BiNiO(AsO4) (P21/c); r2SCAN+U; heat of formation -1.4 eV per atom
Cu8Si (Cmcm); r²SCAN; heat of formation 0.0 eV per atom
NaMgBi (P-62m); r2SCAN+rVV10; heat of formation -0.4 eV per atom
Mg3As2 (Ia-3), no spin; r²SCAN; heat of formation -0.8 eV per atom [lab value: Mg3As2 (cubic, Ia-3): formation enthalpy = -421 kJ/mol]
NiSc7Br12 (R-3); r2SCAN+rVV10; heat of formation -1.7 eV per atom
Li2PbGeS4 (I-42m); optB86b-vdW; heat of formation -0.9 eV per atom
Sr26LuO27 (Fm-3m); r2SCAN0; heat of formation -3.0 eV per atom
Au8TaO4(AsO4)7 (C2); r²SCAN; heat of formation -0.9 eV per atom
Cu3Mo2O9 (Pnma); r²SCAN; heat of formation -1.5 eV per atom
Li2Zn2TeO6 (C2/m); r²SCAN; heat of formation -1.6 eV per atom
MgTi2Rh3 (P4/mmm); r²SCAN; heat of formation -0.8 eV per atom
Mg16Sn15SiO48 (R3); r2SCANh; heat of formation -2.3 eV per atom
ScInS3 (P-1); r2SCAN+rVV10; heat of formation -1.4 eV per atom
Y2Bi (I4/mmm); r²SCAN; heat of formation -0.7 eV per atom
Hf7Ti16IrO48 (P1); r²SCAN; heat of formation -3.3 eV per atom
In2SnSe4 (C2/m); r2SCAN+rVV10; heat of formation -0.6 eV per atom
Ca4MgO5 (I4); r2SCAN+rVV10; heat of formation -3.2 eV per atom
Pt2B (P63/mmc); r²SCAN; heat of formation -0.2 eV per atom
Ca3Au2Pb3 (P-62m); r²SCAN; heat of formation -0.7 eV per atom
Y16Al15VO48 (P-1); r2SCAN0; heat of formation -3.7 eV per atom
Dy2Cu2Sn (P4/mbm); r²SCAN; heat of formation -0.5 eV per atom
Ba3Ta2O7 (I4/mmm); r2SCAN+rVV10; heat of formation -3.2 eV per atom
rhombohedral NdOF; vdW-DF3-opt2; heat of formation -4.0 eV per atom [lab value: formation enthalpy = -1202 kJ/mol (powder, 298 K, oxide melt drop solution calorimetry)]
Mg4InAl3Cr4S16 (P2/m); HSE; heat of formation -1.2 eV per atom
Tm5IrSb2 (Pbam); r2SCAN+rVV10; heat of formation -1.0 eV per atom
Rb2CO3 (P21/c); r²SCAN; heat of formation -1.9 eV per atom [lab value: formation enthalpy = -1128 kJ/mol (298 K)]
Y2AgS (Cmcm); r²SCAN; heat of formation -1.3 eV per atom
Hf24Mo8C32O (P1), no spin; r²SCAN; heat of formation -0.8 eV per atom
Rb2CdGeSe4 (Fddd); r²SCAN; heat of formation -1.0 eV per atom
Ag16In15OsTe24Se8 (P1); r2SCAN+rVV10; heat of formation -0.3 eV per atom
Ag16Ga15AsTe8S24 (P1); r2SCANh; heat of formation -0.5 eV per atom
FeNiAs4 (P21/c); r²SCAN; heat of formation -0.2 eV per atom